{"formula": "CaLa2SiN", "sg": "P4/mmm", "xc": "HISS", "remark": "without LO-TO splitting", "ω_max(Γ) [cm^-1]": 366}
{"formula": "Be2ZnSe3", "sg": "Cc", "case": "+1.2% biaxial strain in the (001) plane", "xc": "r2SCAN", "remark": "without LO-TO splitting", "ω_max(Γ) [cm^-1]": 517}
{"formula": "calcium lanthanum selenide CaLaSe2", "sg": "P4/mmm, no. 123", "xc": "PBEsol", "remark": "without LO-TO splitting", "ω_max(Γ) [cm^-1]": 195}
{"formula": "SiGe", "sg": "P3m1, no. 156", "case": "P = 1.5 GPa", "expt.": "Si0.5Ge0.5 (diamond-type random alloy, Fd-3m): highest zone-centre phonon = 490 cm⁻¹ (film, 300 K, Raman scattering)", "xc": "r2SCAN", "remark": "without LO-TO splitting", "ω_max(Γ) [cm^-1]": 422}
{"formula": "Ga2BAs3", "sg": "Imm2", "case": "on the lattice of Ga2BP3", "xc": "PET-MAD-S 1.6 (machine-learned potential)", "remark": "without LO-TO splitting", "ω_max(Γ) [cm^-1]": 698}
{"formula": "rubidium potassium platinum fluoride RbKPtF6", "sg": "P312, no. 149", "xc": "HSE06", "remark": "without LO-TO splitting", "ω_max(Γ) [cm^-1]": 599}
{"formula": "CsRbSF6", "sg": "P3m1", "xc": "r2SCAN", "remark": "without LO-TO splitting", "ω_max(Γ) [cm^-1]": 614}
{"formula": "SnKHI2", "sg": "P2_1/m, no. 11", "case": "cell parameters taken from KSnFI2", "xc": "rVV10", "remark": "without LO-TO splitting", "ω_max(Γ) [cm^-1]": 1359}
{"formula": "Ga4BAs5", "sg": "I-4m2, no. 119", "case": "-2% uniaxial strain parallel to [100]", "xc": "CHGNet 0.3.0 (machine-learned potential)", "remark": "without LO-TO splitting", "ω_max(Γ) [cm^-1]": 526}
{"formula": "Nb2CSb", "sg": "R-3m", "xc": "PET-OMat-S (machine-learned potential)", "remark": "without LO-TO splitting", "ω_max(Γ) [cm^-1]": 628}
{"formula": "Li4OCl2", "sg": "I4/mmm, no. 139", "xc": "LDA", "remark": "without LO-TO splitting", "ω_max(Γ) [cm^-1]": 648}
{"formula": "In2Al2P3As", "sg": "P-4m2", "case": "+3% uniaxial strain along [110], other dimensions held", "xc": "PBEsol", "remark": "without LO-TO splitting", "ω_max(Γ) [cm^-1]": 397}
{"formula": "VRuPt2", "sg": "P4/mmm", "case": "on the lattice of VFePt2", "xc": "PET-OMat-S (machine-learned potential)", "remark": "without LO-TO splitting", "ω_max(Γ) [cm^-1]": 239}
{"formula": "aluminum germanide Al4Ge", "sg": "I4/m, no. 87", "xc": "r2SCAN", "remark": "without LO-TO splitting", "ω_max(Γ) [cm^-1]": 303}
{"formula": "BePbGe2P4", "sg": "I-4", "xc": "r2SCAN", "remark": "without LO-TO splitting", "ω_max(Γ) [cm^-1]": 459}
{"formula": "Sn2SSeTe2", "sg": "P3m1, no. 156", "xc": "rVV10", "remark": "doubtful: it relaxed to a cell whose proportions differ from the given one's by over 8%; without LO-TO splitting", "ω_max(Γ) [cm^-1]": 229}
{"formula": "dicobalt nitride", "sg": "Pnnm, no. 58", "case": "ε_biax = +0.8% in the (001) plane", "xc": "HSE06", "remark": "without LO-TO splitting", "ω_max(Γ) [cm^-1]": 639}
{"formula": "Mg3Nb2O8", "sg": "C2/m", "case": "-4.5% uniaxial strain along [001], other dimensions held", "xc": "MACE-MPA-0 (machine-learned potential)", "remark": "without LO-TO splitting", "ω_max(Γ) [cm^-1]": 819}
{"formula": "chalcopyrite lithium indium ditelluride", "sg": "I-42d, no. 122", "xc": "r2SCAN", "remark": "without LO-TO splitting", "ω_max(Γ) [cm^-1]": 316}
{"formula": "CsGeSbI6", "sg": "P312, no. 149", "case": "P = 2 GPa", "xc": "LDA", "remark": "without LO-TO splitting", "ω_max(Γ) [cm^-1]": 180}
{"formula": "LaAu2ZnAl", "sg": "I-4m2", "xc": "PET-OMat-S (machine-learned potential)", "remark": "without LO-TO splitting", "ω_max(Γ) [cm^-1]": 231}
{"formula": "gallium monosulfide", "sg": "R-3m, no. 166", "expt.": "GaS (3R rhombohedral R-3m): highest zone-centre phonon = 362 cm⁻¹ (film, Raman)", "xc": "PET-OMat-S+D3(BJ) (machine-learned potential)", "remark": "without LO-TO splitting", "ω_max(Γ) [cm^-1]": 358}
{"formula": "Pb5Se4Te", "sg": "R-3m, no. 166", "xc": "r2SCAN", "remark": "without LO-TO splitting", "ω_max(Γ) [cm^-1]": 147}
{"formula": "magnesium zinc selenide MgZnSe2", "sg": "P3m1, no. 156", "xc": "PBEsol", "remark": "without LO-TO splitting", "ω_max(Γ) [cm^-1]": 292}